Calculated properties

Within AM05, LaNbO4 (P-4m2) is found to have a volume of 12 Å³ per atom. In the lab, LaNbO4 (C2/c) shows a volume of 13.95 Å³/atom (diffraction).
AlInO3 (P63/mmc) was studied in DFT-PBE, where its volume equals 11 Å³ per atom.
Zr4Ge3Sn (P3m1) (ε_biax = +1.2% in the (0001) plane) was studied in DFT-PBEsol, where its volume equals 22 Å³ per atom.
Within DFT-PBEsol, ScAlP2 (P3m1) (at 4 GPa) is found to have a volume of 22 Å³ per atom.